Calculated properties

DFT-PBEsol gives tetragonal B3N2P [I-4m2, No. 119] (lattice parameters set to B3N2As values) (remark: doubtful) a directionally averaged hole effective mass (harmonic mean) of 0.294 m0.
DFT-PBEsol gives SeZn (biaxially strained by +1.6% in the (001) plane) a mass density of 5.285 g/cc, an avg. NN distance rNN of 2.452 Å, a minimum first-shell distance around Se of 2.452 Å, a first-shell Se bond distance (max.) of 2.452 Å and a (001) out-of-plane strain of -1.937 %. As measured, unstrained SeZn (F-43m) has a density of 5.26 g/cm³ (theoretical density).
DFT-PBEsol predicts that Ag has a bulk modulus B of 119 GPa. Measurements on it find a bulk modulus of 101.2 GPa (single crystal, from literature single-crystal elastic constants).
DFT (LDA) predicts that cubic Li4N3PZn4 [P-43m, No. 215] has an average volume per atom of 11 Å³ per atom.
DFT-PBEsol predicts that Pd (remark: doubtful) has an intrinsic resistivity at 300 K of 8 uOhm cm. As measured, Pd (Fm-3m) has a resistivity of 10.8 μΩ cm (bulk value).
PET-MAD-S 1.6 (machine-learned potential) gives TaNbB2 [P-6m2] a lowest optical phonon frequency at Γ (imaginary shown as negative) of 184.2 cm⁻¹.
DFT-PBEsol predicts that monoclinic O2Zr [P2_1/c, No. 14] has a bulk modulus B of 180 GPa. In the lab, O2Zr (P21/c) shows a bulk modulus of 159 GPa (powder, 298 K, synchrotron X-ray diffraction under hydrostatic pressure).
PET-OMAD-S (machine-learned potential) predicts that cubic SiV3 has a lowest optical phonon frequency at Γ (imaginary shown as negative) of 188.2 cm⁻¹.
WC gives 2H-CuGaO2 [P6_3/mmc, No. 194] a calculated Eg (direct) of 1.526 eV. Experiment gives CuGaO2 (Pna21) a band gap of 1.47 eV (powder, diffuse reflectance absorption edge).
DFT-PBEsol gives D022 Al3Ta an average volume per atom of 16 Å³ per atom. In experiments on Al3Ta (I4/mmm), the volume is 15.75 Å³/atom (293 K, diffraction).
DFT (LDA) predicts that AlAs (under uniaxial strain of -1% in the [111] direction) has a directionally averaged hole effective mass (harmonic mean) of 0.244 m0, a strain energy per atom of 0.933 meV/atom and a stress along the uniaxial loading direction (positive for tension) of -1.338 GPa.
DFT-PBEsol predicts that W has a bulk modulus B of 326 GPa. Measurements on it find a bulk modulus of 310 GPa (bcc, 298 K).
SCAN predicts that rhombohedral C2HfSi [R3m, No. 160] (biaxially strained by +2.4% in the (0001) plane) has a strain energy per atom of 15.34 meV/atom and a ⟨σ∥⟩ (tension positive) of 7.578 GPa.
DFT-PBE gives AlB2-type B2Sc an E_form of -0.8 eV per atom. In experiments on B2Sc (P6/mmm), the formation enthalpy is -307 kJ/mol (298 K, solute-solvent drop calorimetry).
GW (G₀W₀@PBE) gives hexagonal diamond Si [P6_3/mmc, No. 194] (under uniaxial strain of +0.8% in the [11-20] direction) a calculated Eg (direct) of 1.546 eV. In the lab, unstrained Si (phase not stated) shows a smallest direct gap of 3.4 eV (4.2 K, at the Γ point).
DFT-PBEsol gives trigonal AgNiSn2 [P-3m1, No. 164] an E_form of -0.2 eV per atom.
BLYP predicts that AlN has a directionally averaged hole effective mass (harmonic mean) of 0.628 m0.
r2SCAN+D3(BJ) gives 1T-S2Sn an average electron effective mass of 0.43 m0.
DFT-PBEsol gives L10 PtZn a bulk modulus B of 204 GPa.
DFT-PBEsol predicts that zinc-blende BP [F-43m, No. 216] (under 10 GPa) has a C44 of 205.8 GPa, a VRH Poisson's ratio of 0.168, an isotropic aggregate VP of 11.78 km/s, a speed of sound (shear waves, polycrystal) of 7.440 km/s and a θD^el of 1098 K. In experiments on BP (F-43m) at ambient pressure, the Poisson's ratio is 0.19 and the Debye temperature is 950 K (calorimetric, T→0 limit from published cryogenic heat capacities). In experiments on BP (zincblende, F-43m) at ambient pressure, the C44 is 160 GPa (298 K, Brillouin scattering).
SevenNet-l3i5 (machine-learned potential) predicts that V3Cr [Fm-3m] has a mixing energy relative to V and Cr in the Im-3m structure of -74.93 meV/atom.
DFT-r2SCAN gives cubic NbV [Pm-3m, No. 221] (remark: doubtful: it includes the strain energy of another functional's geometry) a mixing energy relative to V and Nb in the Im-3m structure of 61.15 meV/atom.
DFT-PBEsol gives soda niter (NNaO3) (under 5 GPa) an average volume per atom of 11 Å³ per atom. As measured, NNaO3 (R-3c) at ambient pressure has a volume of 12.69 Å³/atom (diffraction).
SevenNet-0 (machine-learned potential) predicts that L11 CuPt (remark: without LO-TO splitting) has a maximum zone-center phonon frequency (no LO-TO splitting) of 241 cm⁻¹.